GaNiHf [P6_3/mmc, No. 194], no spin by r2SCAN -> B_0 155 GPa
arsenopyrite-type FeAsSe by r2SCAN -> B_0 136 GPa
TaNaF6 [Fm-3m, No. 225] by r2SCAN -> B_0 26 GPa [experimental value: bulk modulus = 14.47 GPa (high-pressure powder diffraction)]
W2VTaB6 [Amm2, No. 38] by r2SCAN -> B_0 328 GPa
otavite (CdCO3) by r2SCAN -> B_0 106 GPa [experimental value: bulk modulus = 97 GPa]
MgTiCo4B4 [P4/mmm] by r2SCAN -> B_0 217 GPa
P3N5 [Pbam, No. 55] by r2SCAN -> B_0 250 GPa [experimental value: P3N5 (Imm2): bulk modulus = 130.3 GPa (powder, high-pressure XRD)]
HgRb2S2 [C2/m, No. 12] by r²SCAN+rVV10 -> B_0 16 GPa
NbCoB2 [Pnma] by PBE -> B_0 283 GPa
NiAlBO4 [Pnma] by r²SCAN+U -> B_0 202 GPa
Os2ThGe2 [P4/nmm, No. 129] by r2SCAN -> B_0 188 GPa
TaOF3 [Immm, No. 71] by r²SCAN+rVV10 -> B_0 86 GPa
ReVB [Cmcm, No. 63] by r2SCAN -> B_0 328 GPa
Li2Ca3Zn2As4 [P-3m1] by r²SCAN+rVV10 -> B_0 57 GPa
GaTlSb2O8 [Imm2, No. 44] by r²SCAN+rVV10 -> B_0 193 GPa
CaZn2Si2 [I4/mmm] by r2SCAN -> B_0 77 GPa
ScSmP2 [R-3m, No. 166] by r2SCAN -> B_0 93 GPa
ordered Zr0.5Ti0.5O2 [P2/c, No. 13] by PBE -> B_0 148 GPa [experimental value: Zr0.5Ti0.5O2 (columbite-type (alpha-PbO2), disordered cations, Pbcn): bulk modulus = 144 GPa (ceramic, 300 K, high-pressure x-ray diffraction)]
LuSi [Cmcm, No. 63] by r2SCAN -> B_0 102 GPa
ordered K0.5Na0.5AuO2 [Amm2, No. 38] by r²SCAN+rVV10 -> B_0 68 GPa
Gd3B2N4 [Immm] by r2SCAN -> B_0 165 GPa
Be3B2O3N2 [Cmc2_1, No. 36] by PBE -> B_0 265 GPa
Re4Cr3CeO12 [Im-3, No. 204] by r²SCAN+U -> B_0 232 GPa
FeSb2O6 [P4_2/mnm, No. 136] by r²SCAN+U -> B_0 197 GPa